Computed values

| compound | symmetry | system | theory | remark | result | observed |
|---|---|---|---|---|---|---|
| Ni₂Pt₃PdFe₂ | Pmmm | - | LAK | - | magnetization M 1.28 μB per atom | - |
| Al₄SbAs₃ | P4̄3m | ε_biax = +1.5% in the (001) plane | GFN1-xTB (tight binding) | without LO-TO splitting | highest-frequency Γ mode without LO–TO splitting 359 cm^-1 | - |
| Ti4CoAlN2 | P-6m2 | +3% uniaxial strain along [0001] | PBEsol | - | density of states N(E) averaged over approximately E_F ± 0.2 eV 0.750 states/eV per atom; strain energy per atom 9.233 meV/atom; uniaxial stress (+ tensile, − compressive) 8.158 GPa | - |
| Hf3VO8 | Cmmm | - | PBE | doubtful | density of states N(E) averaged over approximately E_F ± 0.4 eV 0.205 states/eV per atom; spin polarization near E_F 99.69 % | - |
| InSc₅N₆ | Cmmm | ε_biax = -1% in the (001) plane | PBEsol | - | lattice constant a 4.452 angstrom; b lattice parameter 13.38 angstrom; unit-cell parameter c 4.524 angstrom; calculated density 5.223 g/cm3; average nearest-neighbor distance 2.197 angstrom; shortest bond length from Sc to its first coordination sphere 2.151 angstrom | - |
| Cr₂NaS₄ | P2/m | - | PBE | - | mean atomic volume 20.0 Å³ per atom | - |
| Ga₄N₃Cl₃ | - | 2D slab, uniaxial strain of -2% parallel to the shortest primitive vector | PBE+D3(BJ) | doubtful | electron affinity χ 3.99 eV | - |
| delta3-MoN | - | ε_biax = +1% in the (0001) plane, all other strains zero | LDA | - | density of states N(E) averaged over approximately E_F ± 0.4 eV 0.409 states/eV per atom | - |
| HfTaSe₄ | P2/m | - | rSCAN | - | density of states N(E) averaged over approximately E_F ± 0.2 eV 0.343 states/eV per atom | - |
| NaMnRhF6 | P42nm | - | PBE+U | - | lattice constant a 4.963 angstrom; unit-cell parameter c 9.902 angstrom | - |
| In₄Au | C2/m | ε_biax = +2% in the (100) plane | MS2 | - | calculated bandgap 0.00 eV | - |
| CuAu-ordered InCuS₂ | - | under 2 GPa pressure | PBEsol | doubtful: the gap is so narrow that the bands may be crossed or inverted | calculated direct band gap 0.064 eV | InCuS2 (I-42d) at ambient pressure: band gap 1.5 eV (optical absorption and thermoreflectance) |
| BiLiO₃ | R3̄ | - | PBEsol | - | calculated density 7.043 g/cm3; average nearest-neighbor distance 2.098 angstrom; lattice constant a 5.467 angstrom; unit-cell parameter c 14.43 angstrom; average distance from the Bi site to its 6 nearest neighbors 2.130 angstrom | - |
| Sn₃S₄Se₂ | P3̄m1 | ε_biax = +1.5% in the (0001) plane, all other strains zero | MACE-MPA-0+D3(BJ) (machine-learned potential) | - | strain energy per atom 4.888 meV/atom; mean in-plane stress σ_∥ (positive = tensile) 2.116 GPa | - |
| VHfO₄ | P2₁/c | uniaxial [010] strain of +1.6%, laterally clamped | PBEsol | - | average nearest-neighbor distance 1.944 angstrom; shortest bond length from O to its first coordination sphere 1.909 angstrom; longest O–neighbour distance in the first coordination sphere 2.100 angstrom | - |
| AgKBr₂ | P3̄m1 | - | PBEsol | - | E_f -1.08 eV/atom | - |
| W2Ti2Si3Ge | Pmm2 | -1% biaxial strain in the (010) plane | PBEsol | - | density of states N(E) averaged over approximately E_F ± 0.2 eV 0.386 states/eV per atom; strain energy per atom 2.557 meV/atom; mean in-plane stress σ_∥ (positive = tensile) -2.857 GPa | - |
| rutile (TiO₂) | - | ε_biax = -2% in the (001) plane | PBEsol | - | lowest optical-branch frequency at the BZ center (negative for an imaginary mode) 91.17 cm^-1 | - |
| Bi₂FeSe₄ | - | 2D slab | WC | - | workfunction 4.79 eV | - |
| orthorhombic tridymite (SiO₂) | C222₁ | - | revPBE | - | calculated direct band gap 6.420 eV | SiO2 (P42/mnm): optical gap 8.75 eV (single crystal, 290 K, optical absorption threshold) |
| MoReO₆ | Pmm2 | - | PBEsol | - | lattice constant a 3.767 angstrom; b lattice parameter 7.547 angstrom; unit-cell parameter c 3.802 angstrom; calculated density 5.810 g/cm3; average nearest-neighbor distance 1.847 angstrom; shortest bond length from Mo to its first coordination sphere 1.768 angstrom | - |
| beta-brass (CuZn) | - | - | PBE | - | density of states N(E) averaged over approximately E_F ± 0.2 eV 0.252 states/eV per atom; average band velocity magnitude at E_F 12.79 10⁵ m/s | - |
| rock-salt PbS | - | - | rev-vdW-DF2 | - | mean atomic volume 26.5 Å³ per atom | volume 25.98 Å³/atom (200 K, diffraction) |
| SnSSe | - | 2D slab | r²SCAN | - | lowest optical-branch frequency at the BZ center (negative for an imaginary mode) 136.9 cm^-1 | - |